| crystal | symmetry | system | theory | remark | highest Γ-point phonon frequency [cm⁻¹] | lab value |
|---|---|---|---|---|---|---|
| titanium cobalt silicide (TiCoSi) | P-62m | +2.4% strain applied along the [11-20] axis | PBEsol | without LO-TO splitting | 445 | - |
| strontium nickel fluoride (SrNiF6) | R-3 | with the lattice vectors of CaNiF6 | r2SCAN | without LO-TO splitting | 668 | - |
| rock salt gallium nitride | Fm-3m | (111) biaxial strain, ε = -1% | LDA | doubtful: the pseudopotential, basis or grid may have caused an error; without LO-TO splitting | 339 | unstrained GaN (F-43m): highest zone-centre phonon = 552 cm⁻¹ |
| PtSSe | R-3m | +3.6% shear, axes [1-100] and [0001] | rVV10 | without LO-TO splitting | 310 | - |